ZnCN<sub>2</sub> (P6<sub>3</sub>/mmc) by PBEsol → volume 10.5 Å^3/atom; vs experiment: ZnCN2 (I-42d): volume = 13.16 Å³/atom (293 K, diffraction)
KAt (F-43m) by PBEsol → volume 65.6 Å^3/atom
LiCoSe<sub>2</sub> (R-3m) by PET-OMat-S (machine-learned potential) → volume 17.0 Å^3/atom
TiMn<sub>2</sub>Fe<sub>5</sub> (I4/mmm), (001) in-plane biaxial strain of -1.5% by SevenNet-l3i5 (machine-learned potential) → volume 11.3 Å^3/atom
W<sub>2</sub>CoAg (Pmm2) by EAM (force field) → volume 16.0 Å^3/atom
SrIr<sub>3</sub>Zn<sub>2</sub> (P6/mmm) by r²SCAN → volume 17.5 Å^3/atom
YScSe (P4/nmm) by PBEsol → volume 21.1 Å^3/atom
Cd2AlIn3O8 (R-3m) by HSE06 → volume 13.0 Å^3/atom
NiPtGe<sub>4</sub> (P2<sub>1</sub>2<sub>1</sub>2) by PBEsol → volume 16.3 Å^3/atom
Na<sub>4</sub>C<sub>4</sub>P<sub>3</sub>N (Fmm2), C2 site ordering by r²SCAN → volume 21.3 Å^3/atom
CoRh<sub>3</sub>Bi<sub>4</sub>P<sub>4</sub> (P1), (100) in-plane biaxial strain of -3% by r²SCAN → volume 18.4 Å^3/atom
MgCoO<sub>2</sub> (P4/mmm) by PBEsol (remark: not the ground state) → volume 9.1 Å^3/atom
CoPtCu<sub>5</sub> (R3m) by HSEsol → volume 12.2 Å^3/atom
ordered ZnSe<sub>0.25</sub>S<sub>0.25</sub>Te<sub>0.5</sub> (Aem2) by Stillinger-Weber (force field) → volume 24.8 Å^3/atom
ordered Mg<sub>2</sub>PdGa<sub>0.5</sub>Al<sub>0.5</sub> (P-6m2) by r²SCAN → volume 17.9 Å^3/atom
SrCu<sub>2</sub>NiF<sub>8</sub> (P2/m) by PBEsol (remark: not the ground state) → volume 12.7 Å^3/atom